Formula  Space group  Functional  Formation energy per atom [eV/atom]  experiment
Ni2TiIn  Fm-3m  AM05  -0.38  formation enthalpy = -114 kJ/mol (by high-temperature direct reaction calorimetry)